Calculations on Ni2Ge3O8 (space group C2/m) with PBEsol+DMFT yield a calculated band gap E_g of 4.34 eV.

With DFT (PBEsol), we obtain for orthorhombic CoNiSi (110) (space group Pnma) (d_slab = 8.8 Å) a calculated band gap E_g of 0.00 eV.

With hybrid DFT (HSE06), we obtain for orthorhombic Fe6Pd8CoNi (space group Cmmm) a calculated band gap E_g of 0.00 eV.

Calculations on cubic MnRuCoSi (110) (space group F-43m) (d_slab = 4.0 Å) with PBEsol+DMFT yield a calculated band gap E_g of 0.00 eV.

With HISS, we obtain for tetragonal Cd3SnSe4 (100) (space group I-42m) (d_slab = 15.6 Å) a calculated band gap E_g of 0.71 eV.

Calculations on a sheet of PbI2 (space group P3m1) (3 layers) with HSE12 yield a calculated band gap E_g of 3.32 eV. In experiments on PbI2 (R-3m), the band gap is 2.98 eV (film, 1 layer, scanning tunnelling spectroscopy).

With HISS, we obtain for rhombohedral Bi2AsSe (11-20) (space group R-3m) (d_slab = 10.2 Å) a calculated band gap E_g of 0.00 eV.

With HSE12, we obtain for a sheet of ThSe2Cl2 (space group C2/m) (1 layer) a calculated band gap E_g of 3.27 eV.

Calculations on a freestanding sheet of rhombohedral HfSe2 (space group R-3m) (4 monolayers) with HSE06+D3 yield a calculated band gap E_g of 1.12 eV. As measured, bulk HfSe2 (phase not stated) has a band gap of 1.13 eV (indirect, bulk).

Calculations on a freestanding sheet of monoclinic ZrSnPtS6 (space group Cm) (2 monolayers) with HSE03 yield a calculated band gap E_g of 1.91 eV.

With TASK, we obtain for monoclinic CsAg3Se2 (space group C2/m) a calculated band gap E_g of 1.13 eV.

Calculations on orthorhombic CuCd2GaSe4 (space group Pmn21) with hybrid DFT (HSE06) yield a calculated band gap E_g of 1.38 eV.

With HISS, we obtain for tetragonal TiTaMo2 (110) (space group P4mm) (d_slab = 11.1 Å) a calculated band gap E_g of 0.00 eV.

With HSE12s, we obtain for orthorhombic Rb2PdO2 (010) (space group Immm) (d_slab = 6.1 Å) a calculated band gap E_g of 1.30 eV.

With HISS, we obtain for trigonal TlCoBiCl6 (11-20) (space group P312) (d_slab = 10.0 Å) a calculated band gap E_g of 4.56 eV.

With HSE12, we obtain for monoclinic YInSe3 (010) (space group P21/m) (d_slab = 8.3 Å) a calculated band gap E_g of 2.75 eV.